Q: What does linear response in PBEsol give for tetragonal Hf<sub>2</sub>PdH<sub>2</sub> in I4/mmm?
A: The electron-phonon coupling λ is 0.85.

Task: estimate the linear response in PBEsol result for D019 MoRh3 in P63/mmc.
Answer: electron-phonon coupling λ 0.42

Q: What does linear response in PBEsol give for rhombohedral CaC<sub>6</sub> in R-3m?
A: The electron-phonon coupling λ is 0.80.
Measurements on CaC6 (R-3m) find an electron–phonon coupling constant of 0.6 (by McMillan's formula, McMillan formula).

Task: estimate the linear response in PBEsol result for cubic NaInSn<sub>6</sub> in Fm-3m.
Answer: electron-phonon coupling λ 1.35

Q: What does linear response in r2SCAN give for AuCu3-type ThSn<sub>3</sub>?
A: The electron-phonon coupling λ is 0.76.

Task: estimate the linear response in PBEsol result for cubic LiTiAl<sub>6</sub> in Fm-3m.
Answer: electron-phonon coupling λ 0.29

Task: estimate the linear response in PBEsol result for trigonal Sc<sub>2</sub>TiN<sub>3</sub> in P-3m1.
Answer: electron-phonon coupling λ 0.34

Q: What does linear response in PBEsol give for tetragonal LiCoBeAl in P4mm?
A: The electron-phonon coupling λ is 0.23.

Task: estimate the linear response in PBEsol result for rhombohedral Ti<sub>2</sub>CO in R-3m.
Answer: electron-phonon coupling λ 0.41

Task: estimate the linear response in PBEsol result for cubic Zr<sub>3</sub>TcH<sub>8</sub> in Pm-3m.
Answer: electron-phonon coupling λ 0.40

Task: estimate the linear response in r2SCAN result for tetragonal ThPd<sub>2</sub>Ge<sub>2</sub> in I4/mmm.
Answer: electron-phonon coupling λ 0.49

Q: What does linear response in r2SCAN give for hexagonal Y<sub>5</sub>GaAl<sub>2</sub>Si<sub>7</sub> in P-6m2?
A: The electron-phonon coupling λ is 0.77.

Q: What does linear response in PBEsol give for tetragonal SrZn<sub>2</sub>Al<sub>2</sub> in I4/mmm?
A: The electron-phonon coupling λ is 0.32.

Task: estimate the linear response in PBEsol result for cubic AuTlPb in F-43m.
Answer: electron-phonon coupling λ 0.70

Task: estimate the linear response in PBEsol result for orthorhombic CoTe<sub>2</sub> in Pnnm.
Answer: electron-phonon coupling λ 0.39

Q: What does linear response in r2SCAN give for hexagonal ScPdIn in P-62m?
A: The electron-phonon coupling λ is 0.45.